Computed values

BEEF-vdW gives Y3AsS2 [P-3m1] a formation energy per atom of -1.90 eV per atom.
HSE gives YW2Si2C [P4/mmm] a DOS near E_F (about ±0.2 eV) of 0.282 states/eV per atom.
In experiments on AuZn (Pm-3m), the volume is 15.58 Å³/atom (diffraction). r²SCAN predicts that B2 AuZn has a cell volume per atom of 15.6 Å³ per atom.
HSE predicts that Li2MgHgF6 [R3] has a calculated minimum direct band gap of 5.097 eV.
MACE-MPA-0 (machine-learned potential) gives Ru7Co [Fm-3m] a Hill-averaged shear modulus G_H of 189.3 GPa, an E_VRH of 469.1 GPa, an elastic constant C11 of 476.2 GPa, an elastic constant C12 of 211.4 GPa, an elastic constant C44 of 240.5 GPa and a ν_VRH of 0.239.
LDA predicts that CuBiO2 [C2/m] has a cell volume per atom of 16.7 Å³ per atom.
GGA-PBEsol gives Sc2ZrNbGe2 [P-4m2] (remark: without LO-TO splitting) a highest Γ-point phonon frequency of 278 1/cm.
r²SCAN gives Lu2Sc3In2N7 [R3m] a cell volume per atom of 12.3 Å³ per atom.
HSE predicts that HfNbCr4 [F-43m] has a calculated VBM–CBM gap of 0.00 eV.
LDA gives LuPd2Sn [Fm-3m] a DOS near E_F (about ±0.2 eV) of 0.441 states/eV per atom and a Fermi-surface average of v_F of 5.598 10⁵ m/s.
GGA-PBEsol gives TaNbW6 [Cmmm] a bulk resistivity at room temperature of 4.3 uOhm cm.
r²SCAN gives NiSiO3 [R-3] a density ρ of 5.145 g/cm3, a mean nearest-neighbour distance of 1.808 Å, a unit cell dimension a of 4.705 Å, a c of 13.61 Å and an average distance from the Si site to its 6 nearest neighbors of 1.790 Å.
PBEsol+DMFT predicts that TiPt5P [P4/mmm] has a largest long-lived d-shell local moment in the paramagnetic state of 0.223 μB, a largest instantaneous d-shell magnetic moment of 1.563 μB and a quasiparticle mass enhancement of 1.111.
GGA-PBEsol gives Cu2SnSTeSe [P21] a cell volume per atom of 23.3 Å³ per atom.
r²SCAN gives SrSb2SnO6 [R3] (P = 4 GPa) (remark: without LO-TO splitting) a highest Γ-point phonon frequency of 681 1/cm.
r²SCAN gives RaCu2Cl6 [Immm] (constrained to the RaAg2Cl6 lattice) a DOS near E_F (about ±0.2 eV) of 0.445 states/eV per atom.
r²SCAN gives Cd3Zn2STe4 [R3m] a cell volume per atom of 30.4 Å³ per atom.
vdW-DF3-opt1 predicts that CuC2N3 [Cmcm] ((001) plane strained biaxially by -1%) (remark: doubtful: it relaxed to a cell whose proportions differ from the given one's by over 8%) has a calculated VBM–CBM gap of 1.82 eV.
HSE12s gives Y2Pt2Sn [Immm] a calculated VBM–CBM gap of 0.00 eV.
r²SCAN gives La2PtZnSi2 [P-6m2] a density ρ of 7.271 g/cm3, a mean nearest-neighbour distance of 2.701 Å, a unit cell dimension a of 4.247 Å, a c of 8.691 Å and an average distance from the Pt site to its 3 nearest neighbors of 2.452 Å.
TASK predicts that ordered ZnSe0.5Te0.5 [Pmn21] has an electron band mass of 0.16 m₀.
MACE-MPA-0 (machine-learned potential) predicts that ScGaN2 [R-3m] has a cell volume per atom of 10.5 Å³ per atom.
GGA-PBEsol gives Ga2Al2BAs5 [R3m] ((10-10) plane strained biaxially by +0.5%) a cell volume per atom of 21.1 Å³ per atom.
optB88-vdW gives Pd2Ga3 [P-3m1] (remark: doubtful: the pseudopotential, basis or grid may have caused an error; without LO-TO splitting) a highest Γ-point phonon frequency of 216 1/cm.
AM05 predicts that CaAg2GeS4 [I222] (uniaxial strain ε = +0.75% along [100]) has an E_strain of 0.196 meV/atom and a σ_uniaxial (tensile > 0) of 0.372 GPa.
MS0 predicts that CuGaW2O6 [R3] ((0001) plane strained biaxially by +1.6%) has a DOS near E_F (about ±0.2 eV) of 0.545 states/eV per atom.
LDA gives Na2InGaH4 [Amm2] (remark: doubtful) an electron band mass of 0.27 m₀.
GGA-PBEsol predicts that SnSi4Ge2C [Pm] has a lowest ω_opt(Γ) (< 0 if imaginary) of 50.20 1/cm.
r²SCAN gives MgNiP [P-6m2] a formation energy per atom of -0.62 eV per atom.
LDA gives CuSiNS [P63mc] a formation energy per atom of 0.38 eV per atom.
GGA-PBEsol predicts that Li3SbS4 [P-43m] (remark: without LO-TO splitting) has a highest Γ-point phonon frequency of 399 1/cm.
HSE predicts that Y2ScInN4 [I4/mmm] has a calculated VBM–CBM gap of 1.56 eV.